DFT results

GdV$_{2}$Ge$_{2}$ (I4/mmm) by PET-OMat-S (machine-learned potential) -> bulk elastic modulus 112 GPa
VHfCN (R3m) by PET-OMat-S (machine-learned potential) -> bulk elastic modulus 248 GPa
MgLu (Pm$\bar{3}$m), fixed MgY cell by CHGNet 0.3.0 (machine-learned potential) -> bulk elastic modulus 41 GPa
ordered PbSe$_{0.5}$Te$_{0.5}$ (P4/mmm), under an applied pressure of 1.5 GPa by DFT (LDA) -> bulk elastic modulus 59 GPa
Rb$_{2}$CdSeSO$_{6}$ (R$\bar{3}$m), R$\bar{3}$m-type order, 100% pairs of dissimilar atoms by MACE-MPA-0+D3(BJ) (machine-learned potential) -> bulk elastic modulus 45 GPa
TiZrGe (Cmcm) by DFT (PBE) -> bulk elastic modulus 123 GPa
InGa$_{2}$BSb$_{4}$ (P3m1) by PET-OMat-S (machine-learned potential) -> bulk elastic modulus 48 GPa
Ag$_{2}$Y (Fd$\bar{3}$m), fixed Li$_{2}$Y cell by PET-OMat-S (machine-learned potential) -> bulk elastic modulus 44 GPa
BaNbMnP$_{2}$ (I$\bar{4}$m2) by SevenNet-0 (machine-learned potential) -> bulk elastic modulus 68 GPa
TaN (P-6m2), on the lattice of VN by PET-OMat-S (machine-learned potential) -> bulk elastic modulus 863 GPa [experiment: unstrained TaN (P-62m): bulk modulus = 288 GPa (powder, synchrotron X-ray diffraction in a diamond anvil cell)]
WVN$_{2}$ (Imm2) by PET-OMat-S (machine-learned potential) -> bulk elastic modulus 365 GPa
ordered Sn$_{0.5}$Si$_{0.5}$O$_{2}$ (Cmmm), fixed SnGeO$_{4}$ cell by DFT (PBEsol) -> bulk elastic modulus 159 GPa